We ran DFT-r2SCAN on Al<sub>3</sub>Ni<sub>2</sub> (I4/mmm) (remark: without LO-TO splitting) and found that its highest Γ-point phonon frequency is 389 cm-1.
When TaSn<sub>3</sub>Se<sub>6</sub>Te<sub>2</sub> (P2/m) is calculated with r2SCAN+rVV10, the Sn-site bond length averaged over the 6 nearest neighbours is 2.758 angstrom.
When HgCdSe<sub>2</sub> (P4/mmm) is calculated with PBEsol+D3(BJ), the atomic volume is 21.8 Å^3/atom.
We ran DFT-PBEsol on In<sub>2</sub>AgLiTe<sub>4</sub> (I-4) and found that its bulk modulus is 33 GPa.
We ran DFT-HSE06 on TlPbCsCl<sub>6</sub> (P312) (+2% biaxial (11-20) strain at constant perpendicular cell length) and found that its theoretical min. direct gap is 3.161 eV.
We ran DFT-PBEsol on VMo2NbC4 (Cmmm) and found that its atomic volume is 10.0 Å^3/atom.
We ran DFT-r2SCAN on CdNi<sub>4</sub>Sc (F-43m) and found that its density of states N(E) averaged over approximately E<sub>F</sub> ± 0.2 eV is 0.648 states/eV per atom, its direction-averaged Drude plasma frequency is 3.844 eV and its orientationally averaged ρλ figure of merit is 12.20 10⁻¹⁶ Ω m².
We ran GFN1-xTB (tight binding) on omega-Nb (P6/mmm) (+3% uniaxial strain along [1-100]) (remark: without LO-TO splitting) and found that its highest Γ-point phonon frequency is 142 cm-1.
We ran DFT-PBEsol on Sn<sub>2</sub>Si<sub>3</sub>Ge<sub>3</sub> (Pm) (uniaxially strained by +2% along [001], zero transverse strain) and found that its elastic strain energy is 3.897 meV/atom and its σ<sub>uniaxial</sub> (tensile > 0) is 2.544 GPa.
We ran DFT (LDA) on Ga<sub>2</sub>PdPtSr (I-4m2) and found that its atomic volume is 18.7 Å^3/atom.
When MnTi<sub>4</sub>Hf (C2/m) (biaxially strained by -3.6% in the (001) plane) is calculated with DFT (LDA), the density of states N(E) averaged over approximately E<sub>F</sub> ± 0.2 eV is 0.946 states/eV per atom.
In the lab, SiC (3-layer polytype, F-43m) shows a highest zone-centre phonon of 795 cm⁻¹ (Raman). When SiC (Imm2) is calculated with GFN1-xTB (tight binding) (remark: without LO-TO splitting), the highest Γ-point phonon frequency is 830 cm-1.
We ran OFR2 on NiMn<sub>5</sub> (P-62m) and found that its formation energy per atom is 0.04 eV/atom.
When MoZrS<sub>3</sub>Te (P3m1) is calculated with rVV10, the spin polarization near the Fermi level is 46.45 %.
When Pb<sub>2</sub>ZrSrO<sub>7</sub> (C2) is calculated with DFT-PBEsol, the formation energy per atom is -1.93 eV/atom.
When AlGa<sub>2</sub>InAs<sub>4</sub> (P3m1) is calculated with DFT-r2SCAN (remark: without LO-TO splitting), the highest Γ-point phonon frequency is 369 cm-1.
We ran DFT-r2SCAN on Mg<sub>5</sub>SSe<sub>4</sub> (Immm) (remark: doubtful) and found that its effective mass of electrons is 0.31 m_0.
We ran r2SCAN+rVV10 on GaHf<sub>2</sub>C (R-3m) and found that its formation energy per atom is -0.86 eV/atom.
When Pd<sub>2</sub>ScCd<sub>2</sub> (C2/m) is calculated with r2SCAN+SOC, the atomic volume is 17.9 Å^3/atom.
When YScO<sub>4</sub> (Cm) is calculated with DFT-r2SCAN, the formation energy per atom is -3.17 eV/atom.
Experiment gives Ga2CuO4 (amorphous) an optical gap of 3.59 eV (film, as-deposited by RF sputtering, not crystallized, Tauc plot). We ran r2SCAN+D3(BJ) on spinel Ga<sub>2</sub>CuO<sub>4</sub> and found that its theoretical band gap E<sub>g</sub> is 0.00 eV.
When AlCoMn<sub>2</sub> (F-43m) (biaxially strained by -1.5% in the (110) plane) is calculated with PET-OMat-S+D3(BJ) (machine-learned potential), the atomic volume is 11.1 Å^3/atom.
When MgLiNaSe<sub>2</sub> (I-4m2) is calculated with DFT-PBEsol, the effective mass of electrons is 0.20 m_0.
When Ni<sub>4</sub>W (I4/m) is calculated with PBEsol+DMFT, the largest long-lived d-shell local moment in the paramagnetic state is 0.085 μB, the highest instantaneous on-site magnetic moment of the d electrons is 1.043 μB and the quasiparticle mass enhancement factor m*/m<sub>b</sub> is 1.372.
When Hg<sub>3</sub>CdSe<sub>4</sub> (R3m) (at 0.5 GPa) is calculated with HISS, the theoretical band gap E<sub>g</sub> is 0.50 eV.
When unstrained TeO2 (alpha-TeO2 (paratellurite), P41212) is measured, the smallest direct gap is 3.79 eV (powder, diffuse reflectance spectroscopy). When TeO2 (Fdd2) (-1% uniaxial strain along [010]) is calculated with SOGGA (remark: doubtful: it relaxed to a cell whose proportions differ from the given one's by over 8%), the theoretical min. direct gap is 3.701 eV.
When Al<sub>2</sub>Ga<sub>2</sub>Ba<sub>2</sub>Se<sub>7</sub>S (Cm) is calculated with DFT-r2SCAN, the atomic volume is 28.9 Å^3/atom.
We ran DFT-PBEsol on Sc3In3GaN7 (R3m) (-0.5% biaxial strain in the (0001) plane) and found that its lowest zone-center optical phonon frequency (negative if imaginary) is 66.15 cm-1.
We ran GFN1-xTB (tight binding) on AlB<sub>3</sub>N<sub>4</sub> (Cm) (ε_[100] = +1.6%, uniaxial) (remark: doubtful: it relaxed to a cell whose proportions differ from the given one's by over 8%) and found that its theoretical band gap E<sub>g</sub> is 0.25 eV.
We ran PET-OMAD-S (machine-learned potential) on PbSi<sub>7</sub>C<sub>8</sub> (F-43m) and found that its formation energy per atom is 0.06 eV/atom.
We ran PET-OMat-S (machine-learned potential) on SnCu<sub>6</sub>Sb (Fm-3m) and found that its formation energy per atom is 0.07 eV/atom.
We ran N12 on Pd<sub>2</sub>InAu (P4/mmm) (remark: without LO-TO splitting) and found that its highest Γ-point phonon frequency is 170 cm-1.